{"compound": "Ge2PBr", "system": "2D sheet, biaxially strained in plane by +2.4%", "method": "HSE06", "calculated band gap [eV]": 1.41}
{"compound": "SnSi3Ge4", "space_group": "P-43m", "system": "-1% biaxial strain in the (001) plane", "method": "GFN1-xTB (tight binding)", "remark": "doubtful: the gap is so narrow that the bands may be crossed or inverted", "calculated band gap [eV]": 0.04}
{"compound": "TaNbC2", "space_group": "#123", "system": "+1.5% (110) biaxial strain, out-of-plane dimension fixed", "method": "PBE", "calculated band gap [eV]": 0.00}
{"compound": "Ba2TiPbO6", "space_group": "#38", "system": "+3.6% (100) biaxial strain, out-of-plane dimension fixed", "method": "PBE", "calculated band gap [eV]": 0.56}
{"compound": "GaAl3N4", "space_group": "#6", "system": "ordered, space group Pm, 38% unlike pairs", "method": "HSE06@PBE", "calculated band gap [eV]": 4.90, "measured": "Al0.75Ga0.25N (alloy, wurtzite, P63mc): band gap 5.25 eV (film, 300 K, deep-UV photoluminescence)"}
{"compound": "defect chalcopyrite CdIn2Te4", "space_group": "I-4", "system": "on the lattice of CdGa2Te4", "method": "PBEsol0", "calculated band gap [eV]": 2.08, "measured": "unstrained CdIn2Te4 (I-4): band gap 1.15 eV (indirect)"}
{"compound": "Fe4PtNi3", "space_group": "#139", "method": "PW91", "calculated band gap [eV]": 0.00}
{"compound": "InLiO", "space_group": "P4222", "system": "at 2 GPa", "method": "PBE", "calculated band gap [eV]": 0.00}
{"compound": "MgBi2TiO6", "space_group": "R3", "system": "+1.6% biaxial strain in the (0001) plane", "method": "HSEsol", "remark": "doubtful: the step to a band edge, which was taken from another method's bands, may not hold here", "calculated band gap [eV]": 3.75}
{"compound": "InGa3N4", "space_group": "#156", "system": "uniaxial strain ∥ [0001]: -1.6%", "method": "HSE06@PBE", "calculated band gap [eV]": 1.56, "measured": "InGa3N4 (alloy, P63mc): band gap 2.55 eV (film, 105 nm, 295 K, optical transmission)"}
{"compound": "wurtzite MgO", "space_group": "P63mc", "method": "GW (G0W0@PBE)", "calculated band gap [eV]": 5.55, "measured": "MgO (Fm-3m): band gap 7.7 eV (direct, optical)"}
{"compound": "TiSi3O8", "space_group": "#12", "method": "PBE0", "calculated band gap [eV]": 4.26}
{"compound": "CuZn4", "space_group": "#12", "system": "uniaxial strain ∥ [100]: +1%", "method": "PBE", "calculated band gap [eV]": 0.00}
{"compound": "WMo2Te6", "space_group": "#156", "method": "PBE", "calculated band gap [eV]": 0.94}
{"compound": "Al4PSb3", "space_group": "#25", "method": "PBEsol", "calculated band gap [eV]": 0.52}
{"compound": "NaH2As3O9", "space_group": "#2", "system": "biaxially strained by +0.5% in the (001) plane", "method": "LDA", "calculated band gap [eV]": 2.61}
{"compound": "BaSrFeBiO6", "space_group": "F-43m", "system": "+1% uniaxial strain along [110]", "method": "PBE", "remark": "not the ground state", "calculated band gap [eV]": 0.00}
{"compound": "Ga3Al2AsSb4", "space_group": "Imm2", "system": "+2.25% shear strain between [100] and [001]", "method": "PBE0", "calculated band gap [eV]": 1.59}
{"compound": "fcc Ag", "system": "+3.6% uniaxial deformation along [110], cell otherwise fixed", "method": "SCC-DFTB (tight binding)", "calculated band gap [eV]": 0.00, "measured": "unstrained Ag (Fm-3m): band gap 0 eV (a metal, no gap)"}
{"compound": "perovskite LaScO3", "system": "+3% uniaxial deformation along [001], cell otherwise fixed", "method": "HSE06", "calculated band gap [eV]": 5.72, "measured": "unstrained LaScO3 (Pnma): band gap 6.0 eV (onset of optical conductivity)"}
{"compound": "Zr2Sn2SSe7", "space_group": "Cm", "system": "-4.5% biaxial strain in the (100) plane", "method": "optB88-vdW", "calculated band gap [eV]": 0.00}
{"compound": "WMoSe2Te2", "space_group": "#156", "system": "at 0.5 gigapascals", "method": "optB88-vdW", "calculated band gap [eV]": 0.64}
{"compound": "CdPtF6", "space_group": "R-3", "system": "on the lattice of ZnPtF6", "method": "HSEsol", "calculated band gap [eV]": 4.38}
{"compound": "MgZn3O4", "space_group": "#8", "system": "biaxially strained by +4.5% in the (001) plane", "method": "PBE0@PBE", "calculated band gap [eV]": 3.38, "measured": "Mg0.25Zn0.75O (alloy, wurtzite, P63mc): band gap 3.8 eV (film, 300 K, optical absorption)"}